DFT results

According to DFT-PBEsol, K$_2$ReCl$_3$Br$_3$ [R3m, no. 160] (+4.5% shear strain between [0001] and [1-100]) has a net magnetization of 0.33 μB/atom.
According to SevenNet-0+D3(BJ) (machine-learned potential), SnSrHf$_2$O$_6$ [Amm2, no. 38] has a formation energy from the elements of -3.06 eV atom⁻¹.
According to GW (G₀W₀@PBE), B1 calcium monosulfide (+1.2% biaxial strain in the (111) plane) has a calculated band-gap energy of 4.15 eV. In the lab, unstrained CaS (Fm-3m) shows a band gap of 4.4 eV (indirect).
At the DFT-PBE level, Ga$_3$Ge [C2/m, no. 12] shows a formation energy from the elements of 0.08 eV atom⁻¹.
At the PET-OMAD-S (machine-learned potential) level, CdSnAsBi [R3m] shows an average volume per atom of 32.2 Å3/atom.
According to DFT-PBE, lead zirconate titanate 50/50 (Pb$_2$ZrTiO$_6$) [P4/mmm, no. 123] has an average electron effective mass of 0.77 m_0.
According to DFT-PBE, strontium zinc oxysulfide (SrZnOS) [R3m, no. 160] (at 4 GPa) has a calculated smallest direct gap of 2.223 eV.
According to DFT-PBE, NdGeSi [Imma, no. 74] (-3% biaxial strain in the (001) plane) has a lattice parameter a of 4.012 angstrom, a lattice parameter b of 4.155 angstrom, a lattice parameter c of 15.34 angstrom, a density ρ of 6.364 g/cm3, a mean distance to the closest neighbouring atom of 2.662 angstrom and a smallest first-neighbour distance of silicon of 2.351 angstrom.
According to DFT-PBE, La3TaO7 [Cmmm] (-0.5% biaxial strain in the (001) plane) has a lattice parameter a of 7.699 angstrom, a lattice parameter b of 11.11 angstrom, a lattice parameter c of 3.980 angstrom, a density ρ of 6.924 g/cm3, a mean distance to the closest neighbouring atom of 2.170 angstrom and a smallest first-neighbour distance of tantalum of 1.990 angstrom.
According to DFT-PBEsol, KHgAs$_3$O$_6$ [R3, no. 146] (remark: doubtful) has a m$_h$* (harmonic average over directions) of 0.962 m_0.
According to DFT-PBE, cobalt distannide (CoSn$_2$) [I4/mcm, no. 140] has an average volume per atom of 18.6 Å3/atom. In experiments on it, the volume is 18.42 Å³/atom (diffraction).
At the DFT (LDA) level, FeCo$_2$Ni$_3$ [P2/m, no. 10] (+1.5% biaxial strain in the (001) plane) shows a net magnetization of 1.26 μB/atom.
At the DFT-PBE level, Mg$_4$ZnO$_5$ [C2/m, no. 12] shows a v$_t$ (polycrystal) of 5.011 km/s and a Debye temperature from elastic wave velocities of 774.3 K.
At the PBE+D3(BJ) level, CdSnS2 [R3m] (-1.5% uniaxial strain along [1-100]) (remark: doubtful) shows an average high-frequency dielectric constant of 9.297 and a polarization-averaged long-wavelength refractive index of 3.049.
According to WC, W$_2$MoSe$_9$ [Cmmm, no. 65] has an average volume per atom of 32.1 Å3/atom.
According to DFT (LDA), NiAs-type CrTe [P63/mmc] (-2% biaxial strain in the (0001) plane) has a calculated band-gap energy of 0.00 eV. Measurements on unstrained CrTe (B8_1 (NiAs type), P63/mmc) find a band gap of 0 eV (metallic, no gap).
According to PBE+D3, Mg$_2$ZnO$_3$ [P$\bar{3}$m1, no. 164] (-3% uniaxial strain along [0001]) has a frequency of the lowest Γ-point optical mode (negative values denote imaginary frequencies) of 147.2 1/cm.
At the DFT-PBE level, Ag$_3$Cd [Pnnm, no. 58] (-0.5% biaxial strain in the (100) plane) shows an average volume per atom of 18.7 Å3/atom.
According to r²SCAN+rVV10, boron nitride (BN) [Fmm2, no. 42] (-3% uniaxial strain along [010]) (remark: without LO-TO splitting) has a highest-frequency Γ mode without LO–TO splitting of 1364 1/cm. When unstrained BN (hexagonal, AA' stacking, P63/mmc) is measured, the highest zone-centre phonon is 1366 cm⁻¹ (Raman spectroscopy).
According to DFT-PBE, PtNiGeSi [Pm, no. 6] (+1% biaxial strain in the (100) plane) has a density of states within about 0.2 eV of the Fermi energy of 0.306 states/eV per atom, an E$_{strained}$ − E$_{unstrained}$ of 1.989 meV atom⁻¹ and a mean in-plane stress (negative in compression) of 1.956 GPa.
At the DFT-r2SCAN level, TiNb$_4$C$_2$N$_3$ [R$\bar{3}$m, no. 166] (at 5 GPa) shows a density of states within about 0.2 eV of the Fermi energy of 0.375 states/eV per atom.
According to HSE06@PBE, ZnCdTe2 [P-4m2] (at 1.5 GPa) has a calculated band-gap energy of 1.71 eV.
At the DFT-PBEsol level, In$_2$GaAs$_2$Sb [P3m1, no. 156] shows a lattice parameter a of 4.309 angstrom, a lattice parameter c of 21.24 angstrom, a density ρ of 5.552 g/cm3 and a mean distance to the closest neighbouring atom of 2.605 angstrom.
According to PET-OMAD-S (machine-learned potential), NiAs-type nickel bismuthide has an average volume per atom of 18.9 Å3/atom.
According to DFT (LDA), LuAlZrO$_5$ [Amm2, no. 38] (at 6 GPa) has a m$_h$* (harmonic average over directions) of 1.744 m_0.
At the PET-OMat-S (machine-learned potential) level, Ga$_3$AlP$_4$ [Amm2, no. 38] (+1.5% biaxial strain in the (001) plane) shows an average volume per atom of 21.2 Å3/atom.
According to DFT-HSE06, a two-dimensional crystal of CdSnBr$_6$ (on the lattice of ZnSnBr6) has a calculated smallest direct gap of 3.035 eV.
At the DFT-r2SCAN level, HfCd3 [I4/mmm] shows a density ρ of 10.31 g/cm3, a mean distance to the closest neighbouring atom of 3.012 angstrom, a lattice parameter a of 4.463 angstrom, a lattice parameter c of 16.67 angstrom and a mean bond length between the Cd site and its 12 nearest neighbours of 3.088 angstrom.
At the DFT-PBEsol level, AlSb [F-43m] (+2.4% biaxial strain in the (111) plane, other dimensions held) shows an average electron effective mass of 0.16 m_0. As measured, unstrained AlSb (zincblende, F-43m) has an electron mass of 0.29 m_e (conductivity).
According to HSE06@PBE, silver(I) nitrite (AgNO$_2$) [Imm2, no. 44] (+1.2% uniaxial strain along [100]) has a calculated band-gap energy of 2.82 eV.
At the PET-OMat-S (machine-learned potential) level, HgMg$_4$Te$_5$ [I$\bar{4}$, no. 82] shows a frequency of the lowest Γ-point optical mode (negative values denote imaginary frequencies) of 35.10 1/cm.
According to DFT-PBE, HfWO$_5$ [I4mm, no. 107] has an average electron effective mass of 0.43 m_0.